Calculated properties

crystal & space group & system & theory & remark & result & lab value \\
\hline
dicobalt silicide (Co₂Si) & Pnma, no. 62 & (110) face, film thickness 8.8 Å & HSE & - & average DOS within approximately ±0.2 eV of the Fermi level 0.151 states/eV per atom; near-EF spin polarization 81.22 %; max. atomic spin moment ms 1.789 Bohr magnetons & - \\
Zr4NiGe & I422 & As substituting for Ge, 1 in 4 & r²SCAN+SOC & - & average DOS within approximately ±0.4 eV of the Fermi level 1.030 states/eV per atom & - \\
Cd₅HgSe₅Te & Cm, no. 8 & neutral selenium vacancy defect (Vac_{Se}) (site 3 of 5), 36 atoms/cell & GGA-PBEsol & - & theoretical width of the largest electronic gap close to EF 0.779 eV; theoretical HOMO-LUMO gap 0.779 eV & - \\
Ba₅Sb₄ & Cmce, no. 64 & (001) face, film thickness 18.0 Å & GGA-PBEsol & - & theoretical E_gap 0.54 eV & - \\
NbSi₂C₃ & Imm2, no. 44 & (100) face, film thickness 9.4 Å & r²SCAN & - & surface energy γ 1.98 J m⁻² & - \\
Ti₂W₃N₅ & P-6m2, no. 187 & boron at the nitrogen position (B_{N}) (site 2 of 3), site fraction 1/20 & GGA-PBEsol & - & average DOS within approximately ±0.4 eV of the Fermi level 0.292 states/eV per atom & - \\
tungstenite (tungsten disulfide) & P6₃/mmc, no. 194 & 2D sheet, 4-layer-thick film & DFT-LDA & - & E_vac − E_VBM 5.37 eV & WS2 (R3m): ionisation energy = 5.74 eV (film, 1 layer) \\
Ni₅GaSe₂ & I4/mmm, no. 139 & 2D sheet, 2-layer-thick film & optB86b-vdW & - & theoretical E_gap 0.00 eV & - \\
Y₅BSe₄ & I4/m, no. 87 & neutral yttrium vacancy defect (Vac_{Y}) (next to 2 B and 4 Se), 40 atoms/cell & HSE & - & average DOS within approximately ±0.4 eV of the Fermi level 0.238 states/eV per atom & - \\
Ba2Ag2Cu2SeS3 & Cm & - & GGA-PBEsol & - & mean electronic dielectric constant ε∞ 8.458; directionally averaged long-wavelength refractive index 2.908 & - \\
γ-palladium chloride & P2₁/c, no. 14 & 2D sheet, 4-layer-thick film & rVV10 & - & directionally averaged hole effective mass (harmonic mean) 1.422 mₑ & - \\
Zn₅SSe₂Te₂ & Cm, no. 8 & - & HISS & - & theoretical E_gap 2.34 eV & - \\
Ni₂AgAl₃ & P4/mmm, no. 123 & neutral nickel antisite on the silver site (Ni_{Ag}), supercell size: 24 atoms, reference: pure elements & HSE & doubtful: it includes the strain energy of another functional's geometry & formation enthalpy -0.63 eV & - \\
Ti₂Fe₃Ge₂ & R3m, no. 160 & - & r²SCAN & - & average DOS within approximately ±0.4 eV of the Fermi level 0.573 states/eV per atom; near-EF spin polarization -39.87 %; max. atomic spin moment ms 1.627 Bohr magnetons & - \\
TaNi₂Al₅ & I4/mmm, no. 139 & - & GGA-PBEsol & - & ΔEf -0.47 eV/atom & - \\
rock-salt PbSe & Fm-3m & Hf substituting for Pb, 12.5% Hf & r²SCAN & - & cell parameter a 6.180 Å; mean dopant-site bond length (CN = 6) 2.721 Å; ΔV_atom/V_atom -0.200 % & - \\
Co₂Cu₅ & C2/m, no. 12 & - & EAM (force field) & - & Hill-averaged shear modulus GH 54.13 GPa; E_Hill 142.6 GPa; Poisson's ratio νH in the Hill approximation 0.317; vL (polycrystal) 4.773 km/s; transverse acoustic velocity vT in polycrystalline form 2.469 km/s; Debye temperature ΘD from the average sound velocity 363.1 K & - \\
HfSbSe₄ & C2/m, no. 12 & 2D sheet, 1-layer slab & optB88-vdW & - & average DOS within approximately ±0.2 eV of the Fermi level 0.427 states/eV per atom & - \\
Ta2W3Mo2 & C2/m & neutral Ta-on-W antisite (14-fold site), 28-atom cell & HSE & - & average DOS within approximately ±0.4 eV of the Fermi level 0.448 states/eV per atom & - \\
MgCd₂HgSeTe₃ & P1, no. 1 & - & PET-MAD-S 1.6+D3(BJ) (machine-learned potential) & - & transverse acoustic velocity vT in polycrystalline form 1.455 km/s; Debye temperature ΘD from the average sound velocity 152.6 K & - \\
PtNiSb₄ & P2/m, no. 10 & - & MACE-MPA-0 (machine-learned potential) & - & mean atomic volume 23.0 Å³ per atom & - \\
Pd₃In₂S₂ & R-3m, no. 166 & - & r²SCAN+rVV10 & - & average DOS within approximately ±0.4 eV of the Fermi level 0.406 states/eV per atom & - \\
chromium nitride (CrN) & I4/mmm, no. 139 & cadmium at the chromium position (Cd_{Cr}), site fraction 1/16 & r²SCAN & - & energy of substitution 4.44 eV & - \\
Y₂Ga₂Se & R-3m, no. 166 & (11-20) face, film thickness 6.1 Å & DFT-LDA & - & WF 3.97 eV & - \\
Fe₃Pt & Pm-3n, no. 223 & palladium at the platinum position (Pd_{Pt}), site fraction 1/8 & GGA-PBEsol & - & cell parameter a 4.654 Å; mean dopant-site bond length (CN = 12) 2.603 Å; ΔV_atom/V_atom -0.110 % & - \\
β-magnesium molybdate & C2/m, no. 12 & palladium at the magnesium position (Pd_{Mg}) (site 1 of 2), site fraction 1/4 & PBEsol+DMFT & - & max. long-lived d moment (PM state) 1.572 Bohr magnetons; largest instantaneous d-shell moment m_inst 1.699 Bohr magnetons & - \\
NiAu₄Cu₅ & P4/mmm, no. 123 & - & r²SCAN+rVV10 & - & ΔEf -0.02 eV/atom & - \\
CrSnO₂ & P6₃/mmc, no. 194 & neutral tin antisite on the chromium site (Sn_{Cr}), 32 atoms/cell & HSE & - & average DOS within approximately ±0.4 eV of the Fermi level 0.100 states/eV per atom; near-EF spin polarization 2.37 %; net spin magnetization integrated over the cell 20.88 Bohr magnetons; max. atomic spin moment ms 2.657 Bohr magnetons & - \\
Pb₂CdS₃ & Cmcm, no. 63 & (001) face, film thickness 11.7 Å & HSE & - & theoretical direct gap Eg,dir 2.260 eV & - \\
SrLaAuIn & F-43m, no. 216 & lutetium at the lanthanum position (Lu_{La}), site fraction 1/8 & r²SCAN & - & cell parameter a 7.762 Å; mean dopant-site bond length (CN = 8) 3.120 Å; ΔV_atom/V_atom -1.186 % & - \\
zinc sulphide (ZnS) & Cm, no. 8 & germanium at the sulfur position (Ge_{S}) (site 4 of 5), site fraction 1/20 & r²SCAN & doubtful & energy of substitution 4.37 eV & - \\
NiAs-type magnesium telluride & - & germanium at the tellurium position (Ge_{Te}), site fraction 1/24 & HSEsol & - & theoretical width of the largest electronic gap close to EF 0.879 eV; theoretical HOMO-LUMO gap 0.879 eV; net spin magnetization integrated over the cell 2 Bohr magnetons; max. atomic spin moment ms 0.515 Bohr magnetons & undoped MgTe (phase not stated): band gap = 3.49 eV \\